Computed values

compound	symmetry	theory	formation energy [eV per atom]	measured
monoclinic CuSbS2	C2/c	r2SCAN+rVV10	-0.29	CuSbS2 (Pnma): formation enthalpy = -126.9 kJ/mol, or -0.3288 eV/atom (powder, 298 K, EMF with a Cu+ solid electrolyte)
rhombohedral LiUF6	R-3	r2SCAN+U	-3.65	-
NaSb5Te8	P2/m	r2SCAN+rVV10	-0.24	-
SiAs2Se4	Pccm	rev-vdW-DF2	-0.07	-